FeCu2Ga3 [P4/mmm] by WC → density of states within about 0.2 eV of the Fermi level 0.259 states/eV per atom
alpha-cobalt [P6_3/mmc] by PBEsol → volume 10.4 Å³/atom [experimental value: volume 11.08 Å³/atom (diffraction)]
Ga4As3N [Pm-3m] by MS-B86bl → volume 17.1 Å³/atom
Hf3TiO2 [C2/m] by LDA → density of states within about 0.4 eV of the Fermi level 0.451 states/eV per atom
HfPo [P6_3/mmc] by PET-MAD-S 1.6 (machine-learned potential) → volume 25.8 Å³/atom [experimental value: volume 23.95 Å³/atom (diffraction)]
C8H10INO [P-1] by r2SCAN+D3(BJ) → computed band gap 2.27 eV
AgCu2Sn4 [R-3m] by PET-OMat-S (machine-learned potential) → elastic constant C44 22.73 GPa, Poisson's ratio (Hill average) 0.365, longitudinal speed of sound in a polycrystal 3.313 km/s, transverse speed of sound in a polycrystal 1.528 km/s, elastic Debye temperature 182.8 K
Sc2SbO2 [I4/mmm] by MS-B86bl → density of states within about 0.2 eV of the Fermi level 0.118 states/eV per atom
Be2CdZnSe4 [I-42m] by PBEsol → formation energy -0.65 eV/atom
BiSbSeTe2 [R3m] by rVV10 (remark: doubtful: the gap is so narrow that the bands may be crossed or inverted) → computed band gap 0.12 eV
Zr4Pt7Ge6 [Im-3m] by PET-OMat-S (machine-learned potential) → shear modulus (Hill average) 24.09 GPa, Young's modulus (Hill average) 68.64 GPa, elastic constant C11 181.0 GPa, elastic constant C12 137.1 GPa, elastic constant C44 25.62 GPa, Poisson's ratio (Hill average) 0.425
LiYbTe2 [R-3m] by HSE06 → elastic Debye temperature 199.8 K